Formula  Space group  System  Method  Remark  Result  experiment
CoCu2Al3  P4/mmm  neutral Cu vacancy, 24-atom cell, from the pure elements  DFT (PBE)  doubtful: it includes the strain energy of another functional's geometry  formation energy E_f 0.13 eV  -
defect chalcopyrite ZnIn₂Se₄  -  Hg_In center (site 1 of 2), 1 of 10 replaced  PET-OMat-S (machine-learned potential)  -  substitution energy 1.54 eV  -
Ge₃C  P3m1  Hᵢ⁰ center, supercell of 36 atoms  DFT (PBE)  -  density of states within about 0.4 eV of the Fermi energy 0.205 states/eV per atom  -
PdNiGe₂  Pmc2₁  -  DFT (PBEsol)  -  lattice parameter a 3.495 Å; lattice parameter b 6.002 Å; c-axis lattice parameter 5.520 Å; mass density 8.902 g/cm^3; mean nearest-neighbour distance 2.392 Å; shortest interatomic contact 2.366 Å  -
MoSiAs  P4/nmm  Al_Si center, 1 of 8 replaced  DFT (PBE)  -  density of states within about 0.4 eV of the Fermi energy 0.528 states/eV per atom  -
C15 MgZn2  Fd-3m  neutral Mg vacancy, 24-atom cell  DFT (LDA)  doubtful  density of states within about 0.4 eV of the Fermi energy 0.247 states/eV per atom  -
bcc Fe  -  (001) facet, slab thickness = 15.6 Å  MEAM (force field)  -  surface formation energy 2.51 J/m²  Fe (Im-3m): mean surface energy = 1.95 J/m² (in ultra high vacuum or helium)
beta-Si₃N₄  -  Siᵢ⁰ center, 28-atom supercell, Si-rich conditions  DFT (PBEsol)  doubtful: it includes the strain energy of another functional's geometry  formation energy E_f 5.84 eV  -
orthorhombic GeSe  -  isolated sheet, thickness of 2 layers  HSE06@PBE  -  calculated minimum direct energy gap 1.409 eV  GeSe (Pnma): smallest direct gap = 1.52 eV (nanostructure, 4 layers, diffuse reflectance)
ordered In₀.₅Ga₀.₅Se  P6₃mc  isolated sheet, 1-layer  PBE+D3(BJ)  -  calculated VBM–CBM gap 1.61 eV  -
D019 Ti₃In  -  (0001) facet, slab thickness = 9.5 Å  DFT (PBE)  doubtful: it includes the strain energy of another functional's geometry  surface formation energy 1.65 J/m²  -
CoNiCu  Imm2  -  optB88-vdW  doubtful: it includes the strain energy of another functional's geometry  heat of formation 0.10 eV atom⁻¹  -
SrCaCd4Sb4  C2/m  -  DFT (PBE)  -  cell volume per atom 30.5 Å3/atom  -
SnGeSi  Cm  (010) surface, 8.4 Å film, hydrogen-capped  DFT (PBE)  -  nucleus-to-nucleus film thickness excluding hydrogen atoms 6.425 Å; minimum interatomic distance excluding H atoms 2.410 Å  -
heazlewoodite (Ni₃S₂)  -  (10-11) facet, slab thickness = 12.2 Å  DFT (PBE)  -  mean nearest-neighbour distance 2.230 Å; film thickness t from the outermost nuclear positions 10.23 Å; shortest interatomic contact 2.198 Å  -
TiMoN2  P3m1  neutral Mo vacancy (site 1 of 2), 32-atom cell  DFT (PBE)  -  density of states within about 0.4 eV of the Fermi energy 0.476 states/eV per atom  -
FeCoNi  Imm2  (100) surface, 3.7 Å film  DFT (PBE)  -  vacuum work function 4.31 eV  -
PtNiSi₂  P4mm  Au_Pt center, 25% Au doping  DFT (PBEsol)  -  density of states within about 0.4 eV of the Fermi energy 0.331 states/eV per atom  -
fluorite-type BaF₂  -  (111) facet, slab thickness = 10.9 Å  DFT (LDA)  -  IP 7.61 eV  -
Hf₅CP₃N  Cm  -  LAK  -  density of states within about 0.4 eV of the Fermi energy 0.310 states/eV per atom  -
TiSe  Pnma  (001) facet, slab thickness = 12.5 Å  PET-OMAD-S (machine-learned potential)  -  surface formation energy 1.06 J/m²  -
Ta5NbN6  Cm  -  DFT (PBEsol)  -  lattice parameter a 10.36 Å; lattice parameter b 5.793 Å; c-axis lattice parameter 5.181 Å  -
SnPtS₄  C2/m  isolated sheet, thickness of 4 layers  PBE+D3(BJ)  doubtful  hole effective mass (harmonic mean over directions) 0.411 m0  -
WMo  Cmmm  (010) surface, 6.7 Å film  DFT (r2SCAN)  -  vacuum work function 4.84 eV  -
Ag  -  Mg_Ag center, 1 of 27 replaced  DFT (PBE)  doubtful  density of states within about 0.4 eV of the Fermi energy 0.305 states/eV per atom  -
rock-salt TiN  Fm-3m  neutral Ti vacancy, 32-atom cell, Ti-rich  DFT (PBE)  -  formation energy E_f 3.40 eV  -
GaB₂Al₃N₆  P31m  Ga_B⁰ center, supercell of 36 atoms  DFT (PBEsol)  -  mean outward relaxation of the nearest neighbours around the defect 0.258 Å; largest atomic shift in the host crystal 0.264 Å  -
Sc₂AlGaO₆  R3  -  MACE-MPA-0 (machine-learned potential)  -  B0 183 GPa  -
FeB-type TiSi  Pnma  (001) surface, 14.9 Å film  DFT (PBEsol)  -  surface formation energy 2.71 J/m²  -
GeBiSbTe₄  R3m  -  rev-vdW-DF2  -  cell volume per atom 31.8 Å3/atom  -
AuCu  P-6m2  (11-20) surface, 5.7 Å film  DFT (r2SCAN)  -  calculated VBM–CBM gap 0.00 eV  -
RuNiAl2  P4/mmm  neutral Al-on-Ru antisite, 32-atom cell  DFT (r2SCAN)  -  density of states within about 0.4 eV of the Fermi energy 0.330 states/eV per atom  -